| Compound | Space group | Case | Theory | Remark | Maximum zone-center phonon frequency (no LO-TO splitting) [cm-1] | measured |
|---|---|---|---|---|---|---|
| Na4SSe | P4/mmm | - | r2SCAN+D3(BJ) | without LO-TO splitting | 252 | - |
| paraguanajuatite (Bi2Se3) | - | under an applied pressure of 1.5 GPa | PBE+D3 | without LO-TO splitting | 184 | Bi2Se3 (rhombohedral, R-3m) at ambient pressure: highest zone-centre phonon = 174 cm⁻¹ (Raman spectroscopy) |
| hexagonal Cd1 S1 | No. 186 | - | r2SCAN+D3(BJ) | without LO-TO splitting | 302 | Cd1 S1 (F-43m): highest zone-centre phonon = 246 cm⁻¹ (film, 4.1 nm, 100 K, in situ resonant Raman) |
| rocksalt BaS | No. 225 | uniaxial strain ε = -1% along [110] | PBEsol | without LO-TO splitting | 151 | unstrained BaS (Fm-3m): highest zone-centre phonon = 150 cm⁻¹ (infrared reflection TO mode) |
| cubic Ba2 O6 Pb1 Zr1 | No. 225 | - | MACE-MPA-0 (machine-learned potential) | without LO-TO splitting | 712 | - |
| Se1 Te1 Zr1 | - | nanosheet | PBEsol | without LO-TO splitting | 248 | - |
| tetragonal Co2 Fe3 Ni1 | No. 123 | - | LDA | without LO-TO splitting | 272 | - |
| monoclinic Cd2 Se1 Te3 Zn2 | No. 5 | - | PET-OMAD-S+D3(BJ) (machine-learned potential) | without LO-TO splitting | 218 | - |